{"formula": "CaHgO2", "sg": "R-3m, #166", "xc": "HSE06 hybrid DFT", "calculated minimum direct band gap [eV]": 4.25}
{"formula": "NaOH", "sg": "I4/mmm", "xc": "r2SCAN+rVV10", "volumetric mass density [g/cm³]": 1.27, "cohesive energy [eV atom⁻¹]": 3.50, "lab value": "NaOH (Cmcm): density 2.03 g/cm³, cohesive energy 999.75 kJ/mol (enthalpy of atomisation at 298 K)"}
{"formula": "LuNbB4", "sg": "P6/mmm, #191", "xc": "r2SCAN meta-GGA", "ΔHf [eV atom⁻¹]": -0.9}
{"formula": "K2CoPdF6", "sg": "R-3, #148", "xc": "r2SCAN+U", "net spin moment [μB/atom]": 0.1}
{"formula": "Mg2BeSe3", "sg": "Imm2", "xc": "r2SCAN meta-GGA", "ΔHf [eV atom⁻¹]": -1.2}
{"formula": "Ca4Co3H12", "sg": "Im-3m, #229", "xc": "r2SCAN meta-GGA", "net spin moment [μB/atom]": 0.1}
{"formula": "Gd2CoGe2", "sg": "C2/m", "xc": "r2SCAN meta-GGA", "mean atomic volume [Å³ per atom]": 20}
{"formula": "stannite-type Cu2CdGeTe4", "xc": "HSE06 hybrid DFT", "calculated minimum direct band gap [eV]": 0.74}
{"formula": "Bi2Ge2Te5", "sg": "P-3m1", "xc": "r2SCAN+D4", "mean atomic volume [Å³ per atom]": 33}
{"formula": "PaCuGe", "sg": "P63/mmc, #194", "xc": "DFT (PBEsol)", "volumetric mass density [g/cm³]": 11.02, "N(EF) [per eV per atom]": 0.59}
{"formula": "Li2SO4", "sg": "I-42d, #122", "xc": "DFT (PBE)", "mean atomic volume [Å³ per atom]": 11, "lab value": "Li2SO4 (P21/c): volume 11.70 Å³/atom (diffraction)"}
{"formula": "Gd(OH)3·H2O", "sg": "Pmn21", "xc": "r2SCAN+rVV10", "mean atomic volume [Å³ per atom]": 8}
{"formula": "Ba2AlUO6", "sg": "Fm-3m, #225", "xc": "HSE06 hybrid DFT", "net spin moment [μB/atom]": 0.0}
{"formula": "LuFeSi", "sg": "Pnma, #62", "case": "no spin", "xc": "r2SCAN meta-GGA", "volumetric mass density [g/cm³]": 9.22, "cohesive energy [eV atom⁻¹]": 5.00, "N(EF) [per eV per atom]": 1.122}
{"formula": "Chevrel-phase Mo3Se4", "xc": "r2SCAN meta-GGA", "net spin moment [μB/atom]": 0.0}
{"formula": "BaPb2Bi", "sg": "I4/mmm, #139", "xc": "r2SCAN meta-GGA", "net spin moment [μB/atom]": 0.0}